First-principles data

Formula; Space group; System; Method; Remark; Result; lab value
CaWO4; I41/amd; -; HSE06; -; volume 15.2 Å³/atom; CaWO4 (I41/a): volume 13.02 Å³/atom (298 K, diffraction)
B₂Pt₃; R3̄c; -; MGGAC; -; density of states within about 0.2 eV of the Fermi level 0.123 states/eV per atom; -
InSn; Pmmn; (001) surface, 20.1 Å film; HISS; -; density of states within about 0.2 eV of the Fermi level 0.342 states/eV per atom; -
MoNZr; P4/nmm; -; PET-OMAD-S (machine-learned potential); -; lowest optical phonon at the zone centre (negative if imaginary) 142.5 cm⁻¹; -
L12 InNi₃; -; -; PBEsol; -; magnetic moment 0.17 μB/atom; -
Cd₅STe₅Zn; P3m1; neutral vacant Cd site (site 4 of 5), relative to the pure elements, supercell of 36 atoms; PBEsol; -; formation energy 2.72 eV; -
Ba₄PS₇Te₂; Cm; middle dopant pair; PBEsol+D3(BJ); doubtful: it includes the strain energy of another functional's geometry; interaction energy of the pair (negative for attraction) -0.727 eV; -
Ge₂MnRhSr; -; (100) thin film, ~8 Å thick, outermost Mn replaced by Ti; HISS; -; magnetic moment 0.50 μB/atom; -
AlGa₂Mn₃; Cmmm; neutral vacant Mn site (next to 4 Al, 4 Ga and 4 Mn), relative to the pure elements, supercell of 36 atoms; PBEsol; -; formation energy 0.94 eV; -
Fe₂RhTi; F4̄3m; (1 1 0) facet, 4.2 Å thick layer; PBEsol+SOC; doubtful; surface energy 2.36 J/m2; -
IrSiY₂; C2; Au substitutional on Ir, 1 of 7 replaced; PBEsol; -; substitution energy 0.10 eV; -
PtAg3; Pm-3m; -; r2SCAN; -; density of states within about 0.4 eV of the Fermi level 0.297 states/eV per atom; -
Al₄AsN₂P; P3m1; (112̄0) facet, 3.5 Å thick layer; LDA; -; electron affinity 3.21 eV; -
La2BiSbTe2; P-4m2; Mn substituting for Bi, 1 in 4; r2SCAN; doubtful: the moment doesn't fit the electron count, so bands are partly filled on this k-mesh; "net spin moment of the cell 5.557 μB; largest spin moment on one atom 4.619 μB"; -
Al₂C₃Ti₄V; R3m; neutral vacant C site (site 2 of 3), 40-atom supercell; vdW-DF2; -; density of states within about 0.4 eV of the Fermi level 0.491 states/eV per atom; -
Al₂BGa₄P₇; R3m; Ge substitutional on Al (site 2 of 2), 1 of 6 replaced; HSE06; -; "calculated widest gap near the Fermi level 1.298 eV; calculated gap between filled and empty levels 0.000 eV; largest spin moment on one atom 0.056 μB"; -